Formula, Symmetry, Functional, Remark, Result, experimental value
Ba2H2BrCl3, Pm, PET-OMat-S (machine-learned potential), -, average volume per atom 26.9 A^3/atom, -
Ba4Pt, Pm-3m, r2SCAN, without LO-TO splitting, highest optical phonon frequency at Γ 91 1/cm, -
cubic MnRh2Ga, No. 225, HSE06, without LO-TO splitting, highest optical phonon frequency at Γ 247 1/cm, -
orthorhombic LaInO3, No. 62, MACE-MPA-0 (machine-learned potential), -, average volume per atom 14.4 A^3/atom, "volume = 13.97 Å³/atom (295 K, diffraction)"
tetragonal Ni6SiAs, No. 123, WC, "doubtful: the average over energy may be far from the value at the Fermi level itself, and can even change the other way", electronic density of states near the Fermi level (within about 0.2 eV) 0.608 states/eV per atom, -
2H-WTe2, P63/mmc, LDA, without LO-TO splitting, highest optical phonon frequency at Γ 248 1/cm, -
tetragonal AuAgIn4, No. 123, optPBE-vdW, -, electronic density of states near the Fermi level (within about 0.2 eV) 0.371 states/eV per atom, -
orthorhombic WMoIrNi, No. 47, SevenNet-l3i5 (machine-learned potential), -, minimum optical phonon frequency ω_min at the Γ point (imaginary modes negative) 87.70 1/cm, -
monoclinic Ba2Ag5BiSe3S3, No. 8, PET-MAD-S 1.6+D3(BJ) (machine-learned potential), -, bulk modulus B_0 52 GPa, -
monoclinic Ga6Sb3SeS2, No. 12, PBEsol, -, crystal density 6.194 g/cm³; mean nearest-neighbour (NN) spacing 2.685 Å; cell length a 6.600 Å; unit cell dimension b 11.39 Å; c 6.965 Å; conventional unit cell angle β 108.5 degrees, -
orthorhombic Ca2HfZr3Ir4, No. 21, PBEsol, -, average volume per atom 21.8 A^3/atom, -
ScZn2SbO6, R3, PBEsol, without LO-TO splitting, highest optical phonon frequency at Γ 696 1/cm, -
tetragonal Ge2CSi5, No. 82, HSE06, -, highest phonon frequency at q = 0 for the cell used in the calculation 712.7 1/cm; mixing energy relative to Ge3Si5 and C3Si5 in the I-42m structure 64.63 meV atom⁻¹, -
Zr2PtS3Se3, P3m1, optB88-vdW, -, computed minimum direct band gap 0.957 eV, -
trigonal BaSrZn2O2S2, No. 156, PBEsol, -, formation energy per atom -1.85 eV per atom, -
tetragonal Ag2HgGeTe4, No. 121, PBEsol+D3(BJ), -, average volume per atom 30.0 A^3/atom, -